crystal & space group & observed & method & remark & result \\
\hline
UNi2Ge2 & I4/mmm, tetragonal & - & DFT (r2SCAN) & - & largest atomic moment 2.36 μB; magnetisation 0.00 T; size of the spin polarisation at Fermi level 0.0 %; lead of parallel spins over the best other order -250 meV per magnetic atom \\
RbReNCl5 & I4/mmm, tetragonal & - & r2SCAN+rVV10 & - & largest atomic moment 0.94 μB; magnetisation 0.00 T; lead of parallel spins over the best other order -116.3 meV per magnetic atom \\
cubic Laves phase TiCo2 & - & - & DFT (PBE) & - & largest atomic moment 0.69 μB; magnetisation 0.32 T; size of the spin polarisation at Fermi level 29 % \\
Cr3F8 & Immm, orthorhombic & - & DFT (r2SCAN) & - & largest atomic moment 3.01 μB; magnetisation 0.00 T; lead of parallel spins over the best other order -7 meV per magnetic atom \\
Mn3Co6Ge2As & P-3m1 & - & DFT (r2SCAN) & - & largest atomic moment 3.27 μB; magnetisation 1.34 T; size of the spin polarisation at Fermi level 97 %; lead of parallel spins over the best other order 108 meV per magnetic atom \\
CeSi2 & I41/amd & - & BEEF-vdW & the magnetic order is undecided & largest atomic moment 0.54 μB; magnetisation 0.12 T; size of the spin polarisation at Fermi level 45 %; lead of parallel spins over the best other order 2 meV per magnetic atom \\
chromous fluoride & P2_1/c, monoclinic & ordered moment = 4 μB (distorted rutile, for Cr) & PBE0 & - & largest atomic moment 3.12 μB; magnetisation 0.00 T; lead of parallel spins over the best other order -4 meV per magnetic atom \\
NaSr2RhO6 & P2_1/c, monoclinic & - & DFT (PBEsol) & the magnetic order is undecided & largest atomic moment 0.68 μB; magnetisation 0.00 T; size of the spin polarisation at Fermi level 0.0 %; lead of parallel spins over the best other order 0.0 meV per magnetic atom \\
LiCo3O5 & P-1, triclinic & - & r2SCAN+U & - & largest atomic moment 2.97 μB; magnetisation 0.00 T; lead of parallel spins over the best other order -5 meV per magnetic atom \\
CrVCl4 & C2/c, monoclinic & - & r2SCAN+U+rVV10 & - & largest atomic moment 3.44 μB; magnetisation 0.00 T; lead of parallel spins over the best other order -27 meV per magnetic atom \\
Mn3FeTe4 & I-42m & - & r2SCAN+rVV10 & the magnetic order is undecided & largest atomic moment 4.32 μB; magnetisation 0.05 T; lead of parallel spins over the best other order -134 meV per magnetic atom \\
YTi2VGe & P4/nmm, tetragonal & - & DFT (PBE) & - & largest atomic moment 0.13 μB; magnetisation 0.05 T; size of the spin polarisation at Fermi level 20 %; lead of parallel spins over the best other order 16 meV per magnetic atom \\
Hg2MnUO6 & C2, monoclinic & - & r2SCAN+U & - & largest atomic moment 4.15 μB; magnetisation 0.00 T; lead of parallel spins over the best other order -5 meV per magnetic atom \\
Cs2CoCl4 & Pnma & ordered moment = 1.7 μB (orthorhombic Pnma, single crystal, for Co, 0.08 K, single-crystal neutron diffraction) & r2SCAN+U+rVV10 & - & largest atomic moment 2.56 μB; magnetisation 0.00 T; lead of parallel spins over the best other order -1 meV per magnetic atom \\
Mn3Os3Si2P & P-62m, hexagonal & - & DFT (r2SCAN) & - & largest atomic moment 3.70 μB; magnetisation 1.20 T; size of the spin polarisation at Fermi level 68 %; lead of parallel spins over the best other order 43 meV per magnetic atom \\
Y2ScAs2 & P4/mbm & - & DFT (r2SCAN) & - & largest atomic moment 0.21 μB; magnetisation 0.08 T; size of the spin polarisation at Fermi level 45 % \\
SrLa3ZnNiO8 & P4mm & - & r2SCAN+U & the magnetic order is undecided & largest atomic moment 1.33 μB; magnetisation 0.09 T; size of the spin polarisation at Fermi level 62 %; lead of parallel spins over the best other order 0.0 meV per magnetic atom \\
NaCuMn2F8 & P-1, triclinic & - & DFT (r2SCAN) & - & largest atomic moment 4.00 μB; magnetisation 0.62 T; lead of parallel spins over the best other order -41 meV per magnetic atom \\
GdTaC2 & R-3m, rhombohedral & - & DFT (r2SCAN) & the magnetic order is undecided & largest atomic moment 6.92 μB; magnetisation 0.00 T; size of the spin polarisation at Fermi level 0.0 %; lead of parallel spins over the best other order -2 meV per magnetic atom \\
Ce3S4 & I-43d & - & DFT (PBE) & - & largest atomic moment 1.06 μB; magnetisation 0.29 T; size of the spin polarisation at Fermi level 96 %; lead of parallel spins over the best other order 33 meV per magnetic atom \\
Gd2Ta3CN4 & P63/mmc & - & DFT (r2SCAN) & - & largest atomic moment 6.87 μB; magnetisation 0.00 T; size of the spin polarisation at Fermi level 0.0 %; lead of parallel spins over the best other order -2 meV per magnetic atom \\
BaCrO3 & P6_3/mmc, hexagonal & - & DFT (r2SCAN) & - & largest atomic moment 1.67 μB; magnetisation 0.34 T; size of the spin polarisation at Fermi level 100 %; lead of parallel spins over the best other order 4 meV per magnetic atom \\
WMoCl4F2 & Cm, monoclinic & - & r2SCAN+rVV10 & - & largest atomic moment 1.13 μB; magnetisation 0.00 T \\
La3GdO4Cl4 & P4mm, tetragonal & - & r2SCAN+D3 & - & largest atomic moment 6.86 μB; magnetisation 0.36 T; lead of parallel spins over the best other order 0.0 meV per magnetic atom \\